Q: What does GGA-PBEsol give for Nb8Ni3Pd (C2/m) (remark: without LO-TO splitting)?
A: The highest optical phonon frequency at Γ is 259 cm⁻¹.

Task: estimate the LDA result for Mg2Cu (Fm-3m) (remark: without LO-TO splitting).
Answer: highest optical phonon frequency at Γ 241 cm⁻¹

Q: What does HSE give for CaCrBr6 (R-3) (remark: without LO-TO splitting)?
A: The highest optical phonon frequency at Γ is 245 cm⁻¹.

Q: What does PET-OMat-S (machine-learned potential) give for Ta4CoFe3 (P4/mmm) (remark: without LO-TO splitting)?
A: The highest optical phonon frequency at Γ is 210 cm⁻¹.

Task: estimate the HSE result for TmMn2Sn2 (I4/mmm) (remark: doubtful: it relaxed to a cell whose proportions differ from the given one's by over 8%; without LO-TO splitting).
Answer: highest optical phonon frequency at Γ 191 cm⁻¹

Q: What does GGA-PBEsol give for Ba3Mg2Cu2Sb4 (P-3m1) (remark: without LO-TO splitting)?
A: The highest optical phonon frequency at Γ is 250 cm⁻¹.

Q: What does GGA-PBEsol give for FePd4Co4 (C2/m) (remark: without LO-TO splitting)?
A: The highest optical phonon frequency at Γ is 256 cm⁻¹.

Task: estimate the optB88-vdW result for CdZnTe2 (R3m) (-3% biaxial strain in the (0001) plane, other dimensions held) (remark: without LO-TO splitting).
Answer: highest optical phonon frequency at Γ 187 cm⁻¹

Task: estimate the r²SCAN+D3(BJ) result for C23H25NO4 (P-1) (remark: without LO-TO splitting).
Answer: highest optical phonon frequency at Γ 3294 cm⁻¹

Task: estimate the PET-OMat-S (machine-learned potential) result for La3YAu4Si4 (C2/m) (remark: without LO-TO splitting).
Answer: highest optical phonon frequency at Γ 313 cm⁻¹

Task: estimate the WC result for Sr4CaS5 (I4/mmm) (remark: without LO-TO splitting).
Answer: highest optical phonon frequency at Γ 291 cm⁻¹

Task: estimate the PET-OMat-S (machine-learned potential) result for Hf3Zr2CrN6 (P2/m) (remark: without LO-TO splitting).
Answer: highest optical phonon frequency at Γ 540 cm⁻¹

Task: estimate the GGA-PBEsol result for MgLi2SiSe4 (I-42m) (remark: without LO-TO splitting).
Answer: highest optical phonon frequency at Γ 443 cm⁻¹

Q: What does r²SCAN give for MgZrPdAg (F-43m) (remark: without LO-TO splitting)?
A: The highest optical phonon frequency at Γ is 247 cm⁻¹.

Q: What does MACE-MPA-0 (machine-learned potential) give for Ba2IrO6 (Fm-3m) (remark: without LO-TO splitting)?
A: The highest optical phonon frequency at Γ is 688 cm⁻¹.

Task: estimate the PET-OMat-S (machine-learned potential) result for Zr10CrW (P-1) (remark: without LO-TO splitting).
Answer: highest optical phonon frequency at Γ 184 cm⁻¹

Q: What does GGA-PBEsol give for SnHg3Se2Te2 (Cmm2) (remark: without LO-TO splitting)?
A: The highest optical phonon frequency at Γ is 169 cm⁻¹.

Task: estimate the SevenNet-l3i5 (machine-learned potential) result for NdGa2Sb (P4/mmm) (remark: without LO-TO splitting).
Answer: highest optical phonon frequency at Γ 118 cm⁻¹

Task: estimate the MACE-MPA-0 (machine-learned potential) result for Li4PbP2 (R-3m) (remark: without LO-TO splitting).
Answer: highest optical phonon frequency at Γ 379 cm⁻¹

Experimentally, C28H18N2O2 (P21/c) has a highest zone-centre phonon of 3376 cm⁻¹ (powder, infrared absorption in KBr).
Task: estimate the MACE-MPA-0+D3(BJ) (machine-learned potential) result for C28H18N2O2 (P21/c) (remark: doubtful: it relaxed to a cell whose proportions differ from the given one's by over 8%; without LO-TO splitting).
Answer: highest optical phonon frequency at Γ 3353 cm⁻¹

Task: estimate the PET-MAD-S 1.6 (machine-learned potential) result for TiMo3As8 (Pm) (remark: without LO-TO splitting).
Answer: highest optical phonon frequency at Γ 284 cm⁻¹

Q: What does GGA-PBEsol give for TlSnBi (I4mm) (remark: without LO-TO splitting)?
A: The highest optical phonon frequency at Γ is 80 cm⁻¹.

Q: What does GGA-PBEsol give for Sc4FeCo (P4/mmm) (remark: without LO-TO splitting)?
A: The highest optical phonon frequency at Γ is 282 cm⁻¹.

Task: estimate the HISS result for VCu7 (Fm-3m) (remark: without LO-TO splitting).
Answer: highest optical phonon frequency at Γ 273 cm⁻¹

Task: estimate the PET-MAD-S 1.6+D3(BJ) (machine-learned potential) result for BaLaBS4 (C2/m) (remark: without LO-TO splitting).
Answer: highest optical phonon frequency at Γ 860 cm⁻¹

Q: What does PET-OMat-S (machine-learned potential) give for Ti7Ga2O6 (C2/m) (remark: without LO-TO splitting)?
A: The highest optical phonon frequency at Γ is 621 cm⁻¹.

Q: What does r²SCAN give for Na2NbVS4 (P-6m2) (remark: without LO-TO splitting)?
A: The highest optical phonon frequency at Γ is 429 cm⁻¹.

Q: What does PET-OMat-S (machine-learned potential) give for LiYbMn2P2 (P-3m1) (remark: not the ground state; without LO-TO splitting)?
A: The highest optical phonon frequency at Γ is 535 cm⁻¹.

Q: What does HSE give for Ag5Sn2 (P4/mmm) (remark: without LO-TO splitting)?
A: The highest optical phonon frequency at Γ is 147 cm⁻¹.

Q: What does PET-OMAD-S (machine-learned potential) give for Sn2Cd3Se2Te3 (Imm2) (remark: without LO-TO splitting)?
A: The highest optical phonon frequency at Γ is 140 cm⁻¹.

Task: estimate the MACE-MPA-0 (machine-learned potential) result for Co2Cu (I4/mcm) (remark: without LO-TO splitting).
Answer: highest optical phonon frequency at Γ 370 cm⁻¹

Task: estimate the MACE-MPA-0 (machine-learned potential) result for Sr2Ag2PtO2Se2 (I4/mmm) (remark: doubtful: it relaxed to a cell whose proportions differ from the given one's by over 8%; without LO-TO splitting).
Answer: highest optical phonon frequency at Γ 341 cm⁻¹